| compound | symmetry | case | method | remark | result | lab value |
|---|---|---|---|---|---|---|
| LiYOS | P4/nmm | - | r2SCAN+rVV10 | - | calculated band-gap energy 3.54 eV | - |
| cubic distrontium silicide | - | +1.6% biaxial strain parallel to (001), zero out-of-plane strain | HSEsol | - | calculated band-gap energy 0.73 eV | - |
| Mg3Cd2ZnTe6 | P3m1 | - | HSE06 | - | calculated direct gap Eg,dir 1.950 eV | - |
| Ga3AlBi3N | Pmm2 | - | HSEsol | - | calculated band-gap energy 0.00 eV | - |
| B2Al2NAsP2 | C2 | - | LDA | - | atomic volume 13.3 Å³ per atom | - |
| CsAuF6 | R-3m | - | HSE06 | without LO-TO splitting | highest phonon wavenumber at q = 0 (without LO–TO splitting) 641 cm⁻¹ | CsAuF6 (R-3): highest zone-centre phonon = 640 cm⁻¹ (powder, infrared absorption) |
| NiAs-type niobium(II) sulfide | - | +3% biaxial strain parallel to (10-10), zero out-of-plane strain | HISS | - | average DOS within approximately ±0.2 eV of the Fermi level 0.519 states/eV per atom; avg. Fermi velocity vF 7.220 10⁵ m/s; energy relative to the unstrained structure 39.50 meV/atom; average of the two in-plane principal stresses (tension taken as positive) 13.04 GPa | - |
| Al2Se5 | I4/m | - | PET-MAD-S 1.6 (machine-learned potential) | without LO-TO splitting | highest phonon wavenumber at q = 0 (without LO–TO splitting) 420 cm⁻¹ | - |
| TiSeTe | P-3m1 | - | r2SCAN+rVV10 | - | atomic volume 24.5 Å³ per atom | - |
| Zr4AuInN2 | P-6m2 | - | HSE06 | without LO-TO splitting | highest phonon wavenumber at q = 0 (without LO–TO splitting) 512 cm⁻¹ | - |
| BaCaZr2O6 | Imm2 | - | HSE06 | - | calculated direct gap Eg,dir 5.331 eV | - |
| CdInPSe | R3m | - | HISS | - | calculated band-gap energy 1.69 eV | - |